Simulation summary

We ran PBEsol on Cd2Hg4S3Se3 (space group P3m1) (+1.2% biaxial strain in the (0001) plane) and found that its atomic volume is 27.3 Å3/atom.

When monoclinic CuAgCdSiSe2Te2 (space group #5) is calculated with PET-OMat-S (machine-learned potential) (remark: without LO-TO splitting), the maximum zone-center phonon frequency (no LO-TO splitting) is 353 1/cm.

When orthorhombic Fr3KBr4 (space group #65) (-3% [010] uniaxial strain) is calculated with HSE06, the atomic volume is 47.8 Å3/atom.

We ran HSEsol on orthorhombic HfMoWN3 (space group #44) (P = 5 GPa) and found that its near-Fermi-level density of states (DOS, window half-width ≈ 0.2 eV) is 0.367 states/eV per atom.

When hexagonal Cs4K2SbP (space group #187) (+2% [0001] uniaxial strain) is calculated with r2SCAN, the strain-induced change in total energy is 0.933 meV atom⁻¹ and the stress along the uniaxial loading direction (positive for tension) is 0.335 GPa.

We ran r2SCAN on orthorhombic Nb4Mn3Fe (space group #47) and found that its near-Fermi-level density of states (DOS, window half-width ≈ 0.2 eV) is 0.526 states/eV per atom, its spin polarization ratio near the Fermi energy is 43.37 % and its highest spin moment of any atom is 1.665 μ_B.

When monoclinic C2H4Sb4 (space group #9) (P = 3 GPa) is calculated with r2SCAN+D3(BJ) (remark: without LO-TO splitting), the maximum zone-center phonon frequency (no LO-TO splitting) is 3036 1/cm.

When tetragonal Fe6GaTl (space group #123) is calculated with PET-OMat-S (machine-learned potential), the atomic volume is 13.2 Å3/atom.

When tetragonal CO2 (carbon dioxide) (space group #136) (P = 4 GPa) is calculated with HSE06+D3, the min. optical phonon freq. at Γ (imag. as negative) is 134.7 1/cm.

We ran HSE06 on La2NiAlO6 (space group R-3) (no spin) and found that its calculated energy gap is 0.00 eV.

We ran r2SCAN on tetragonal Ti3Fe4Ga (space group #123) ((001) plane strained biaxially by +3%) and found that its ε⊥ (normal to the (001) plane) is -1.579 %.

When tetragonal CaAu2Si2 (space group #139) is calculated with r2SCAN, the calculated energy gap is 0.00 eV.

We ran MACE-MPA-0 (machine-learned potential) on hexagonal Ni7Pt2 (space group #189) (remark: without LO-TO splitting) and found that its maximum zone-center phonon frequency (no LO-TO splitting) is 271 1/cm.

We ran PET-OMat-S (machine-learned potential) on SrCaNI (space group P-6m2) (remark: without LO-TO splitting) and found that its maximum zone-center phonon frequency (no LO-TO splitting) is 420 1/cm.

When orthorhombic Cs2PdO2 (space group #71) (cell parameters taken from Rb2PdO2) is calculated with PBEsol, the mean NN distance is 2.392 angstrom and the mean distance between the cesium site and the 17 closest atoms is 3.269 angstrom.

When SnCd3SeTe3 (space group R3m) is calculated with BLYP, the hole effective mass (harmonic mean over directions) is 1.496 m_0.

When tetragonal MgPb4SSe4 (space group #87) ((001) plane strained biaxially by +0.5%) is calculated with r2SCAN, the hole effective mass (harmonic mean over directions) is 0.229 m_0.

When orthorhombic ScPb2NbO6 (space group #38) is calculated with rSCAN, the calculated energy gap is 3.10 eV. When ScPb2NbO6 (alloy, Pm-3m) is measured, the band gap is 3.2 eV (optical absorption edge).

When tetragonal Sc2B3N5 (space group #119) is calculated with PBEsol, the atomic volume is 8.6 Å3/atom.

When Ti7Cr6 (space group R-3m) is calculated with RPA@r2SCAN, the formation enthalpy is 0.03 eV per atom.

When triclinic C4H5BrN2O (space group #2) (P = 2 GPa) is calculated with rVV10 (remark: without LO-TO splitting), the maximum zone-center phonon frequency (no LO-TO splitting) is 3499 1/cm.

We ran SevenNet-l3i5+D3(BJ) (machine-learned potential) on NaLiTa2O6 (space group R3) (R3 order with 50% unlike pairs) and found that its atomic volume is 12.1 Å3/atom.

When tetragonal TiMnCo4Sn2 (space group #129) is calculated with SevenNet-0 (machine-learned potential), the atomic volume is 13.8 Å3/atom.

When PdCrSe4 (space group P2/m) (spins alternating (001) planes) is calculated with HSE06, the total magnetic moment per atom is 0.00 μB/atom.